Calculated properties

Compound; Symmetry; measured; Functional; Remark; Result
GaTeBr; Pnnm; -; r²SCAN+D4; -; computed band gap E_g 2.46 eV
KBrCl2; Pa-3; -; a fit to the RPA's screening (on r²SCAN's bands); -; inverse screening length μ 1.23 Å⁻¹
Cs₃AlGe₂O₇; C2/c; -; r²SCAN+rVV10; -; heat of formation -2.28 eV per atom
Pt₂Si₃; P6₃/mmc; -; r2SCAN; -; cell volume per atom 15.9 Å³ per atom
Y2Ru2I; P63/mmc; -; r²SCAN+rVV10; the magnetic order is undecided; net magnetization 0.24 μB per atom
SrTi(BO₃)₂; R3̄; -; HSE06; -; "high-frequency dielectric constant ε_∞ 3.45; frequency of the lowest Γ-point optical mode 124 1/cm; ω_max(Γ) with LO–TO splitting 1425 1/cm"
Zr2InC MAX phase; P63/mmc; -; r2SCAN; -; electrical resistivity of a square nanowire 8 nm wide at 300 K (r2SCAN) 22.0 μΩ cm
calcium thioaluminate; I4̄; CaAl2S4 (Fddd): band gap = 4.63 eV (single crystal, 300 K, optical energy gap); r2SCAN; -; computed band gap E_g 4.58 eV
LiMgZnGa; F4̄3m; -; PBE; -; "ρ 4.16 g/cc; energy relative to competing phases 72 meV/atom; atomisation energy per atom 1.87 eV per atom; total density of states (TDOS) at E_F 0.22 per eV per atom"
LiYAu₄; F4̄3m; -; r2SCAN; -; heat of formation -0.54 eV per atom
BaPtAs; P-6m2; -; r2SCAN; -; "flat-surface absorptance averaged over the solar spectrum 51 %; quasi-static Q_LSPR (−ε_1/ε_2) at 633 nm 0.73; power reflection coefficient at 633 nm 58 %; visible light transmittance of a film 10 nm thick 57 %"
BSBr; Cc; -; r²SCAN+D4; -; heat of formation -0.48 eV per atom